DFT results

Crystal; Symmetry; Case; lab value; Functional; Mean atomic volume [Å³/atom]
zircon-type ytterbium orthoarsenate; -; -1.5% uniaxial strain along [001]; unstrained YbAsO4 (I41/amd): volume = 12.64 Å³/atom (293 K, diffraction); MACE-MPA-0 (machine-learned potential); 14.1
C4H8CuN2O4; P21/c; at 4 GPa; C4H8CuN2O4 (P21/c) at ambient pressure: volume = 8.43 Å³/atom (298 K, diffraction); rVV10; 7.3
Hf₄ZrN₄; I4/m; -; -; TM; 12.8
Ta3Cr2Mo4; P-3m1; +2.25% uniaxial strain along [1-100]; -; hybrid DFT (HSE06); 15.4